Simulation summary

[GGA-PBE] Tb4O4BrCl3 (space group P4mm): volume = 21 Å³ per atom
[r²SCAN] ZnB2O4 (space group Pna21): volume = 8 Å³ per atom
[r²SCAN] NiSeS (space group P2/m): volume = 17 Å³ per atom
[r2SCAN+U] perovskite KNiF3 (space group Pm-3m): calculated least direct gap = 5.11 eV; vs experimental value: band gap = 6.2 eV (cubic perovskite, approximate value)
[r²SCAN] HfCd (space group Pm-3m): volume = 21 Å³ per atom
[GGA-PBE] beryllium chromium oxide (BeCrO₄) (space group I-4), spin polarization neglected: volume = 17 Å³ per atom
[r2SCAN+rVV10] Mn₂SiTe₄ (space group P-4m2): largest atomic moment = 4.04 μB, magnetisation = 0.00 T, lead of parallel spins over the best other order = -479 meV per magnetic atom
[r²SCAN] copper antimonide (Cu₃Sb) (space group Fm-3m): volume = 15 Å³ per atom
[GGA-PBE] cesium titanium selenide (Cs₂TiSe₃) (space group C2/m): volume = 41 Å³ per atom
[r2SCAN+U] Fe2CrO3F3 (space group P-1) (remark: the magnetic order is undecided): magnetic moment = 0.3 μB per atom
[r²SCAN] LuAuBe4 (space group F-43m): largest atomic moment = 0.24 μB, magnetisation = 0.22 T, size of the spin polarisation at Fermi level = 8 %, lead of parallel spins over the best other order = 7 meV per magnetic atom
[r²SCAN] cubic CsSnI3 (space group Pm-3m): magnetic moment = 0.0 μB per atom
[derived from a Pourbaix diagram (r2SCAN+U, with tabulated energies of ions and oxides)] nickel iron titanium oxide (Ni₁₂Fe₁₁TiO₃₂) (space group R32): largest driving force per Ni atom to decompose in water at pH 14 from 0.6 to 1.5 V = 0.24 eV
[r2SCAN+rVV10] bismuth oxide (Bi₂O₃) (space group Cmc2₁): density = 8.65 g/cm³, energy above competing phases = 60 meV/atom, cohesive energy = 4.01 eV/atom; vs experimental value: Bi2O3 (P21/c): cohesive energy = 1735.6 kJ/mol (298 K, enthalpy of atomisation at 298.15 K); Bi2O3 (α (bismite), P21/c): density = 9.371 g/cm³ (298 K, X-ray density)
[r2SCAN+rVV10] TiO(OH)2 (space group Cm): magnetic moment = 0.0 μB per atom
[r2SCAN+rVV10] Rb₃Mo₇S₁₄Cl₃ (space group P1): density = 4.15 g/cm³, energy above competing phases = 43 meV/atom, cohesive energy = 4.62 eV/atom
[r2SCAN+rVV10] Na₂(OH)₂·3H₂O (space group Cmm2): density = 1.83 g/cm³, energy above competing phases = 44 meV/atom, cohesive energy = 3.56 eV/atom
[r2SCAN+D4] C₁₀H₁₀O₂S₂ (space group P-1): calculated band gap = 0.8 eV
[HSE] Tl2Cd3Se4 (space group P-3m1): calculated band gap = 1.1 eV
[r2SCAN+rVV10] K2CoO3 (space group C2/m): largest atomic moment = 2.69 μB, magnetisation = 0.00 T, lead of parallel spins over the best other order = -105 meV per magnetic atom
[HSE06+D3] TlLuS2 (space group R-3m): magnetic moment = 0.0 μB per atom
[r²SCAN] KLiSiF₆ (space group P312): volume = 14 Å³ per atom
[r²SCAN] KNaSO₄ (space group Cc): magnetic moment = 0.0 μB per atom
[r²SCAN] manganese cobalt boride (Mn₃Co₃B₂) (space group P2₁): formation energy = -0.2 eV per atom